How well do first-principles methods describe RbLuSe2 (R-3m)?

### Volume
| source | value | notes |
|---|---|---|
| experiment | 29.06 Å³/atom | 153 K, diffraction |
| DFT-PBE | 29.96 Å³/atom | calculated |
| HSEsol | 28.65 Å³/atom | calculated |
| DFT (LDA) | 27.27 Å³/atom | calculated |
| SevenNet-0+D3(BJ) (machine-learned potential) | 28.85 Å³/atom | calculated |
| vdW-DF | 31.41 Å³/atom | calculated |
| MACE-MPA-0 (machine-learned potential) | 30.04 Å³/atom | calculated |
| revPBE+D3 | 30.09 Å³/atom | calculated |
| PET-OMAD-S (machine-learned potential) | 28.71 Å³/atom | calculated |
| r²SCAN+rVV10 | 28.88 Å³/atom | calculated |
| PBE+D3(BJ) | 28.94 Å³/atom | calculated |
| DFT-PBEsol | 28.55 Å³/atom | calculated |
| DFT-r2SCAN | 29.43 Å³/atom | calculated |
| SevenNet-0 (machine-learned potential) | 30.04 Å³/atom | calculated |
| PW91 | 29.92 Å³/atom | calculated |

### Lattice constant a
| source | value | notes |
|---|---|---|
| experiment | 4.129 Å | 153 K, X-ray diffraction |
| DFT-PBE | 4.164 Å | calculated |
| DFT-PBEsol | 4.097 Å | calculated |

### Lattice constant c
| source | value | notes |
|---|---|---|
| experiment | 23.614 Å | 153 K, diffraction |
| DFT-PBE | 23.93 Å | calculated |
| DFT-PBEsol | 23.56 Å | calculated |